monoclinic ordered WTe₁.₅S₀.₅ in Cm | DFT (LDA) | calculated band gap: 0.83 eV
trigonal MoSSe in P-3m1, two-dimensional crystal, 5 monolayers | PBE+D3(BJ) (remark: doubtful: the gap is so narrow that the bands may be crossed or inverted) | calculated band gap: 0.12 eV; vs observed: MoSSe (P3m1): band gap 1.96 eV (film, 1 layer, 13 K, scanning tunnelling spectroscopy)
tungsten (W), slab cut parallel to the (001) plane, ca. 8 Å thick, outermost tungsten exchanged for indium | DFT-PBEsol | calculated band gap: 0.00 eV
2H-WSSe, two-dimensional crystal, 1 monolayer | DFT-HSE06 | calculated band gap: 2.19 eV; vs observed: WSSe (P3m1): optical gap 1.89 eV (film, 1 layer, 4 K, reflectance contrast and photoluminescence)
monoclinic NbWS₄ in Cm, two-dimensional crystal, 1 monolayer | rev-vdW-DF2 | calculated band gap: 0.00 eV
tetragonal YScN₂ in P4/mmm, (110)-oriented surface, 4.7 Å slab | DFT-HSE06 | calculated band gap: 1.41 eV
HfSnSe2Te2 in Pm, sheet, 1 layer | DFT (LDA) | calculated band gap: 0.00 eV
monoclinic Ba₂LaNbO₆ in C2/m, (010)-oriented surface, 12.3 Å slab | PW91 | calculated band gap: 2.45 eV
B3 aluminum arsenide | PBE0@PBE | calculated band gap: 2.75 eV; vs observed: band gap 2.23 eV (4 K)
orthorhombic ordered Ge₀.₅Si₀.₅O₂ in Cmmm | HSE03 | calculated band gap: 4.28 eV
Ge2BiSbTe5 in Cm, (010) surface, 12.1 Å film | LAK (remark: doubtful) | calculated band gap: 0.49 eV
W2SSe3 in P2/m, sheet, 2 layers | rev-vdW-DF2 | calculated band gap: 1.31 eV
RuGa3 in P42/mnm, (100) surface, 12.8 Å film | DFT (LDA) | calculated band gap: 0.00 eV
monoclinic Rb₂TeSe₄ in C2/m | MS2 | calculated band gap: 1.17 eV
cubic manganese (Mn) in Fm-3m, (111)-oriented surface, 10.1 Å slab | revPBE (remark: doubtful) | calculated band gap: 0.00 eV; vs observed: bulk Mn (P4132): band gap 0 eV (a metal, no gap)
tetragonal SrCdGeTe₄ in P-42m | DFT-PBE | calculated band gap: 0.00 eV
m-hafnium oxide, (010)-oriented surface, 10.4 Å slab | HSE06@PBE | calculated band gap: 3.31 eV; vs observed: bulk HfO2 (P21/c): band gap 5.9 eV
fluorite strontium fluoride in Fm-3m, (110)-oriented surface, 6.0 Å slab | HSE06@PBE | calculated band gap: 7.24 eV
monoclinic zirconium diselenide (ZrSe₂) in P2₁/c, (100)-oriented surface, 6.4 Å slab | DFT-HSE06 | calculated band gap: 0.47 eV; vs observed: bulk ZrSe2 (C6 (CdI2 type), P-3m1): optical gap 1.2 eV (298 K)
monoclinic Hf₂TiS₆ in C2/m, two-dimensional crystal, 2 monolayers | GLLB-SC | calculated band gap: 1.25 eV
tetragonal YInN₂ in I4₁/amd, (001)-oriented surface, 4.7 Å slab | rVV10 | calculated band gap: 0.00 eV
trigonal WSeTe in P-3m1, two-dimensional crystal, 3 monolayers | DFT-PBE | calculated band gap: 0.75 eV
orthorhombic ordered Mg₀.₅Zn₀.₅F₂ in Cmmm, (100)-oriented surface, 12.9 Å slab | HSE06@PBE | calculated band gap: 7.08 eV
cubic ordered Si₀.₁₂₅Ge₀.₈₇₅ in P-43m | DFT-r2SCAN | calculated band gap: 0.50 eV